According to GW (G0W0 from PBE), LiF has a theoretical minimum vertical band gap of 13.25 eV. As measured, LiF (Fm-3m) has a band gap of 13.7 eV (single crystal, direct).

According to GGA-PBE, PbSnO3 (space group P4mm) (on the lattice of PbTiO3) (remark: doubtful: it relaxed to a cell whose proportions differ from the given one's by over 8%) has a theoretical minimum vertical band gap of 2.360 eV. As measured, unstrained PbSnO3 (Fd-3m) has a band gap of 2.8 eV (powder, UV-vis diffuse reflectance).

At the DFT-LDA level, ordered MgS0.5Se0.5 (space group P3m1, No. 156) (at p = 4 GPa) shows a theoretical minimum vertical band gap of 2.806 eV.

At the GGA-PBE level, AgSc2KS4 (space group P2/m, No. 10) shows a theoretical minimum vertical band gap of 1.322 eV.

At the HSE06@PBE level, ordered W0.5Mo0.5SSe (space group P3m1, No. 156) (under biaxial strain of +2% in the (0001) plane) shows a theoretical minimum vertical band gap of 1.879 eV. As measured, W0.5Mo0.5SSe (alloy, P63/mmc) has an optical gap of 1.74 eV (nanostructure, UV-Vis absorbance).

At the HSE03 level, cubic BaTiO3 (space group Pm-3m) (-3.6% uniaxial strain along [111]) shows a theoretical minimum vertical band gap of 2.743 eV. Experiment gives unstrained BaTiO3 (Pm-3m) a band gap of 3.41 eV (thermal gap from high-temperature equilibrium conductivity (above 600 C), conductivity minimum vs PO2).

According to HSE06@PBE, ordered Sn0.5Ge0.5S0.5Te0.5 (space group R3m, No. 160) has a theoretical minimum vertical band gap of 0.563 eV.

According to r2SCAN meta-GGA, LiSbTi2S6 (space group R3) (+1.5% uniaxial strain along [0001], other dimensions held) has a theoretical minimum vertical band gap of 0.889 eV.

At the HSE06@PBE level, RbKCa2F6 (space group Fm-3m) shows a theoretical minimum vertical band gap of 8.389 eV.

At the HSE06 hybrid DFT level, Sn2SSe (space group Pmn21) (+1.5% biaxial strain in the (010) plane) shows a theoretical minimum vertical band gap of 1.415 eV.

At the GGA-PBEsol level, Rb2SeCl3I3 (space group R3m) (at 4 GPa) shows a theoretical minimum vertical band gap of 0.986 eV.

At the HSE06 hybrid DFT level, NiPS3 (space group C2/m, No. 12) (under biaxial strain of +1% in the (001) plane) shows a theoretical minimum vertical band gap of 2.964 eV and a largest on-site spin moment of 1.508 Bohr magnetons. Experiment gives unstrained NiPS3 (monoclinic layered honeycomb, C2/m) an ordered moment of 1.05 μB (for Ni, quoted from earlier experiment). Experiment gives unstrained NiPS3 (monoclinic, C2/m) a band gap of 1.6 eV (approximate).